Calculated properties

When unstrained Si (Ia-3) is measured, the volume is 18.26 Å³/atom (diffraction). Si (Ia-3) (-1.5% uniaxial strain along [001]) was studied in GFN1-xTB (tight binding), where its atomic volume equals 20 Å^3/atom.
In experiments on Pd (Fm-3m), the volume is 14.71 Å³/atom (diffraction). palladium was studied in PET-MAD-S 1.6 (machine-learned potential), where its atomic volume equals 15 Å^3/atom.
Within PBEsol, Si2TiV (Pmn21) is found to have an atomic volume of 14 Å^3/atom.
Within SevenNet-0 (machine-learned potential), Au2CsO4Rb (Amm2) (at 3 GPa) is found to have an atomic volume of 22 Å^3/atom.
MgVSn (P4/nmm) (at 4 GPa) was studied in MS-PBEl, where its atomic volume equals 19 Å^3/atom.
Ag2SiTe3 (Cm) was studied in SevenNet-l3i5 (machine-learned potential), where its atomic volume equals 31 Å^3/atom.
InCu (P63/mmc) was studied in r2SCAN, where its atomic volume equals 19 Å^3/atom.
In experiments on AuTi (Pm-3m), the volume is 17.23 Å³/atom (diffraction). Within r2SCAN, B11 AuTi (P4/nmm) is found to have an atomic volume of 17 Å^3/atom.
Within PBEsol, GeHg2P4Sn (I-4) is found to have an atomic volume of 24 Å^3/atom.
Nb2P3 (P-6m2) was studied in MACE-MPA-0 (machine-learned potential), where its atomic volume equals 16 Å^3/atom.
Within r2SCAN+SOC, AuSr2Zn (R3m) is found to have an atomic volume of 35 Å^3/atom.
Experiment gives Li2O (Fm-3m) a volume of 8.19 Å³/atom (diffraction). lithia (P42/mnm) was studied in MACE-MPA-0+D3(BJ) (machine-learned potential), where its atomic volume equals 9 Å^3/atom.